How well do first-principles methods describe LiBaF3 (Pm-3m)?

Poisson's ratio. Calculations give 0.26 with SevenNet-0+D3(BJ) (machine-learned potential), 0.24 with DFT-r2SCAN, 0.247 with PBE+D3 and 0.25 with DFT-PBEsol. In the lab it is 0.244 (cubic, 293 K, Hill average of single-crystal elastic constants, ultrasonic pulse).

C12. Calculations give 49.8 GPa with DFT-r2SCAN, 41.8 GPa with SevenNet-0+D3(BJ) (machine-learned potential), 49.08 GPa with DFT-PBEsol and 44.2 GPa with PBE+D3. Measurements give 46.5 GPa.

Lattice constant a. Calculations give 4.099 Å with revPBE, 3.962 Å with r2SCAN0, 3.888 Å with DFT (LDA), 3.944 Å with HSE06+D3, 4.024 Å with revPBE+D3, 4.079 Å with BLYP, 3.975 Å with DFT-r2SCAN, 3.955 Å with DFT-PBEsol, 3.997 Å with PBE+D3, 3.992 Å with PBE0, 4.036 Å with DFT-PBE, 3.939 Å with HSEsol, 3.998 Å with DFT-HSE06 and 4.033 Å with B3LYP. In the lab it is 3.996 Å (inverse cubic perovskite, X-ray powder diffraction), 3.992 Å (cubic inverse perovskite, powder, diffraction) and 3.995 Å.

Longitudinal speed of sound. Calculations give 5.25 km/s with DFT-r2SCAN, 4.986 km/s with PBE+D3, 5.151 km/s with DFT-PBEsol and 4.806 km/s with SevenNet-0+D3(BJ) (machine-learned potential). Measurements give 5.082 km/s (cubic, 293 K, Hill average of single-crystal elastic constants, ultrasonic pulse).

C11. Calculations give 140.9 GPa with DFT-PBEsol, 141 GPa with DFT-r2SCAN, 123.8 GPa with PBE+D3 and 119 GPa with SevenNet-0+D3(BJ) (machine-learned potential). Experiment gives 130 GPa.

Band gap. Calculations give 9.88 eV with GW (G0W0 from PBE), 9.68 eV with PBE0@PBE, 6.67 eV with DFT-PBE, 11.47 eV with DD-r2SCANH with spin-orbit coupling, 6.77 eV with optB88-vdW, 7.28 eV with r2SCAN+D3(BJ), 11.33 eV with an optimally tuned hybrid with spin-orbit coupling, 8.75 eV with DFT-HSE06, 6.59 eV with DFT (LDA), 7.00 eV with MS2, 6.61 eV with DFT-PBEsol, 6.64 eV with rev-vdW-DF2, 9.50 eV with PBE0 and 7.40 eV with DFT-r2SCAN. Measurements give 10.08 eV (optical gap, single crystal, VUV absorption edge) and 9.8 eV.